Computed values

Compound; Symmetry; Functional; Result; measured
SrMg₂MnH₈; P3̄m1; r2SCAN; "energy above hull (E_hull) 0.0 meV per atom; atomization energy per atom 2.63 eV per atom; density ρ 2.82 g/cc"; -
wurtzite GaSb; P6₃mc; r2SCAN+rVV10; heat of formation -0.2 eV per atom; GaSb (F-43m): formation enthalpy -41.9 kJ/mol
C₁₄H₁₄O₂S; Pc; r2SCAN+rVV10; bulk modulus B0 11 GPa; -
EuMnOS; P6₃mc; r2SCAN; "elastic constant C11 117 GPa; elastic constant C12 52.3 GPa; elastic constant C13 51.0 GPa; elastic constant C33 79.5 GPa; elastic constant C44 38.7 GPa"; -